Q: What does optB88-vdW give for lithium niobate-type MgTiO3 (remark: doubtful)?
A: The electron effective mass is 1.86 mₑ.

Q: What does EV93 give for BeHgGe2As4 (space group #82)?
A: The reciprocal of the direction-averaged inverse hole effective mass is 0.095 mₑ.

Task: estimate the BEEF-vdW result for YTaS4 (space group #10).
Answer: volume 25.1 A^3/atom

Task: estimate the rSCAN result for MoWAl10 (space group #149) (1 + 1 superlattice).
Answer: electronic density of states near the Fermi level (within about 0.4 eV) 0.175 states/eV per atom

Q: What does r2SCAN meta-GGA give for Co2TeSeS2 (space group #6) (1 + 1 superlattice) (remark: doubtful: the cells may be in different spin or electronic states, so their differences needn't come from the stated change)?
A: The heat of formation is -0.27 eV atom⁻¹.

Task: estimate the r2SCAN meta-GGA result for Pb2CdS3 (space group #71).
Answer: reciprocal of the direction-averaged inverse hole effective mass 0.298 mₑ

Task: estimate the optB86b-vdW result for Hf2NiCu3Al2 (space group #156).
Answer: electronic density of states near the Fermi level (within about 0.4 eV) 0.443 states/eV per atom

Q: What does PET-MAD-S 1.6 (machine-learned potential) give for Mo6AlPt (space group #200) (1 + 1 superlattice)?
A: The volume is 15.3 A^3/atom.

Task: estimate the rev-vdW-DF2 result for Ag3Al (space group #59).
Answer: electronic density of states near the Fermi level (within about 0.4 eV) 0.306 states/eV per atom

Task: estimate the HSE06 hybrid DFT result for RbAgCdSe2 (space group #119) (remark: doubtful).
Answer: reciprocal of the direction-averaged inverse hole effective mass 1.313 mₑ

Task: estimate the DFT (PBEsol) result for Ni3Cu (space group #12).
Answer: length of lattice vector a 8.176 Å, b-axis length 2.462 Å, cell parameter along the c axis 4.274 Å, crystallographic density D_x 9.395 g/cm3, nearest-neighbor distance averaged over all atoms 2.448 Å and conventional unit-cell parameter β 100.1 deg

Task: estimate the DFT (PBEsol) result for NbVC2 (space group #123) (1 + 1 superlattice).
Answer: volume 10.0 A^3/atom

Task: estimate the SCAN result for YCu3AsP (space group #164) (2 + 2 superlattice) (remark: doubtful: it includes the strain energy of another functional's geometry).
Answer: heat of formation -0.60 eV atom⁻¹

Task: estimate the vdW-DF-cx result for CuF2 (space group #136) (remark: doubtful: the run may have ended in a false, metastable or unconverged electronic or spin state).
Answer: electronic density of states near the Fermi level (within about 0.4 eV) 0.872 states/eV per atom and maximum site-projected spin moment 0.000 μ_B
In experiments on CuF2 (P21/c), the ordered moment is 0.75 μB (for Cu, at 1.9 K, by neutron diffraction, on a powder).

Q: What does r2SCAN meta-GGA give for MoCo3Pt4 (space group #139)?
A: The volume is 13.9 A^3/atom.

Q: What does PET-OMAD-S (machine-learned potential) give for LaScPd2In2 (space group #164)?
A: The Hill-averaged shear modulus G_H is 13.94 GPa, the aggregate Young's modulus Y (VRH) is 39.44 GPa, the elastic constant C11 is 135.5 GPa, the elastic constant C12 is 114.3 GPa, the elastic constant C13 is 53.50 GPa and the elastic constant C33 is 71.25 GPa.